Calculated properties

## Ga2InCo2Mn (space group I4/mmm, #139)
PBEsol results
density: 9.044 g/cm³
mean distance to the nearest neighbour: 2.538 Å
lattice constant a: 3.996 Å
lattice constant c: 19.64 Å
mean distance from Ga to its 8 nearest neighbours: 2.553 Å
mean distance from In to its 8 nearest neighbours: 2.654 Å

## B20 ruthenium monosilicide, +1.5% [001] uniaxial strain
HSE06 results
density: 8.308 g/cm³
mean distance to the nearest neighbour: 2.365 Å
shortest distance from Ru to its first shell of neighbours: 2.365 Å
longest distance from Ru to its first shell of neighbours: 2.880 Å
mean transverse strain: -0.493 %
observed: unstrained RuSi (FeSi type, P213): density 8.25 g/cm³

## AlInB2N4 (space group Pm, #6)
r²SCAN results
density: 5.030 g/cm³
mean distance to the nearest neighbour: 1.694 Å
lattice constant a: 4.744 Å
lattice constant b: 2.894 Å
lattice constant c: 5.276 Å
β of the conventional cell: 90.33 °

## HgGa4Sb4S (space group R3m)
PBEsol results
density: 5.936 g/cm³
mean distance to the nearest neighbour: 2.570 Å
lattice constant a: 4.302 Å
lattice constant c: 52.29 Å
mean distance from the Ga site to its 4 nearest neighbours: 2.616 Å

## LaO2 (space group C2/m)
r²SCAN results
density: 6.101 g/cm³
mean distance to the nearest neighbour: 2.099 Å
lattice constant a: 6.811 Å
lattice constant b: 4.126 Å
lattice constant c: 6.683 Å
β of the conventional cell: 97.83 °

## LaMgGe2 (space group P4/mmm, #123)
r²SCAN results
density: 5.577 g/cm³
mean distance to the nearest neighbour: 3.142 Å
lattice constant a: 4.682 Å
lattice constant c: 4.190 Å
mean distance from the Ge site to its 12 nearest neighbours: 3.198 Å

## Cu3Au-type Ir3V
r²SCAN results
density: 18.85 g/cm³
mean distance to the nearest neighbour: 2.694 Å
lattice constant a: 3.809 Å
shortest distance from Ir to another atom: 2.694 Å
observed: a = 3.812 Å (L1_2)

## Hf2Te2SeS7 (space group P1, #1)
r2SCAN+D3(BJ) results
density: 5.272 g/cm³
mean distance to the nearest neighbour: 2.564 Å
lattice constant a: 6.984 Å
lattice constant b: 7.038 Å
lattice constant c: 7.427 Å
mean distance from Se to its 3 nearest neighbours: 2.736 Å

## Bi3Ru2Co4Mn3 (space group Imm2, #44)
r²SCAN results
density: 11.35 g/cm³
mean distance to the nearest neighbour: 2.664 Å
lattice constant a: 4.387 Å
lattice constant b: 13.19 Å
lattice constant c: 6.217 Å
mean distance from Ru to its 8 nearest neighbours: 2.708 Å

## AgPt2Zr (space group I4/mmm, #139)
r²SCAN results
density: 14.56 g/cm³
mean distance to the nearest neighbour: 2.859 Å
lattice constant a: 4.114 Å
lattice constant c: 7.940 Å
mean distance from the Zr site to its 12 nearest neighbours: 2.875 Å

## HgZnCaF6 (space group Imm2, #44)
r²SCAN results
density: 6.127 g/cm³
mean distance to the nearest neighbour: 2.218 Å
lattice constant a: 3.832 Å
lattice constant b: 5.362 Å
lattice constant c: 11.08 Å
mean distance from the Zn site to its 8 nearest neighbours: 2.215 Å

## NaCd2ScSe3S (space group Cm)
r²SCAN results
density: 4.085 g/cm³
mean distance to the nearest neighbour: 2.554 Å
lattice constant a: 8.833 Å
lattice constant b: 8.739 Å
lattice constant c: 7.334 Å
β of the conventional cell: 126.2 °

## Zn6Zr4NbTi (space group I4/mmm, #139)
r²SCAN results
density: 7.129 g/cm³
mean distance to the nearest neighbour: 2.808 Å
lattice constant a: 4.680 Å
lattice constant c: 19.10 Å
mean distance from Ti to its 8 nearest neighbours: 2.745 Å
mean distance from Nb to its 8 nearest neighbours: 2.745 Å

## Zn4BeSe5 (space group R3m, #160)
r²SCAN results
density: 5.105 g/cm³
mean distance to the nearest neighbour: 2.384 Å
lattice constant a: 3.938 Å
lattice constant c: 48.34 Å
mean distance from the Se site to its 4 nearest neighbours: 2.414 Å

## PdOsP (space group F-43m, #216)
r²SCAN results
density: 12.57 g/cm³
mean distance to the nearest neighbour: 2.413 Å
lattice constant a: 5.573 Å
mean distance from the P site to its 8 nearest neighbours: 2.413 Å

## Pd5Ca (space group P6/mmm, #191)
PBEsol results
density: 9.065 g/cm³
mean distance to the nearest neighbour: 2.708 Å
lattice constant a: 5.256 Å
lattice constant c: 4.382 Å
mean distance from the Ca site to its 18 nearest neighbours: 3.292 Å
observed: a = 5.147, c = 4.224 Å (diffraction)

## ordered As2Se1.5Te1.5 (space group Cm, #8)
HSE06+D3 results
density: 5.969 g/cm³
mean distance to the nearest neighbour: 2.622 Å
lattice constant a: 19.69 Å
lattice constant b: 3.874 Å
lattice constant c: 6.759 Å
β of the conventional cell: 97.18 °

## yttrium oxyfluoride (space group P4/nmm, #129)
PBEsol results
density: 5.995 g/cm³
mean distance to the nearest neighbour: 2.268 Å
lattice constant a: 3.378 Å
lattice constant c: 6.015 Å
mean distance from the Y site to its 9 nearest neighbours: 2.376 Å
observed: YOF (rhombohedral, R-3m): density 5.23 g/cm³ (powder, X-ray density, X-ray diffraction)

## SnCdSTe (space group Cm, #8)
r²SCAN results
density: 5.165 g/cm³
mean distance to the nearest neighbour: 2.695 Å
lattice constant a: 15.46 Å
lattice constant b: 4.690 Å
lattice constant c: 6.932 Å
β of the conventional cell: 90.78 °

## RhTiSi (space group P63/mmc, #194)
r²SCAN results
density: 7.096 g/cm³
mean distance to the nearest neighbour: 2.528 Å
lattice constant a: 4.257 Å
lattice constant c: 5.334 Å
mean distance from the Si site to its 11 nearest neighbours: 2.680 Å

## Al2GeTe (space group I-42d, #122)
r²SCAN results
density: 3.944 g/cm³
mean distance to the nearest neighbour: 2.524 Å
lattice constant a: 5.983 Å
lattice constant c: 11.96 Å
mean distance from the Te site to its 4 nearest neighbours: 2.748 Å

## Cu2CdTiS2Se2 (space group Fmm2)
r²SCAN results
density: 4.894 g/cm³
mean distance to the nearest neighbour: 2.352 Å
lattice constant a: 7.955 Å
lattice constant b: 7.966 Å
lattice constant c: 10.91 Å
mean distance from the Ti site to its 4 nearest neighbours: 2.354 Å

## ScHfAu2 (space group Fm-3m)
r²SCAN results
density: 13.23 g/cm³
mean distance to the nearest neighbour: 2.931 Å
lattice constant a: 6.768 Å
mean distance from the Au site to its 14 nearest neighbours: 3.125 Å

## AlGaB2As2P2 (space group Pm, #6)
HSE06 results
density: 4.041 g/cm³
mean distance to the nearest neighbour: 2.119 Å
lattice constant a: 6.235 Å
lattice constant b: 3.602 Å
lattice constant c: 6.391 Å
β of the conventional cell: 109.1 °